Calculated properties

the tetragonal GeO6Sn2(101) surface (P4_2/mnm) was studied in r²SCAN+rVV10, where its E_surf equals 1.6 J/m². Within r²SCAN+rVV10, orthorhombic sodium bismuth sulfide (NaBiS2) (Fdd2) is found to have a formation energy from the elements of -0.9 eV atom⁻¹. cubic manganese aluminum oxide (Mn7Al17O32) (P-43m) was studied in r2SCAN, where its cell volume per atom equals 10 Å^3/atom. As measured, LuTaO4 (P2/c) has a volume of 11.92 Å³/atom (diffraction). Within r²SCAN+U, tetragonal lutetium tantalum oxide (LuTaO4) (I4_1/a) is found to have a cell volume per atom of 12 Å^3/atom.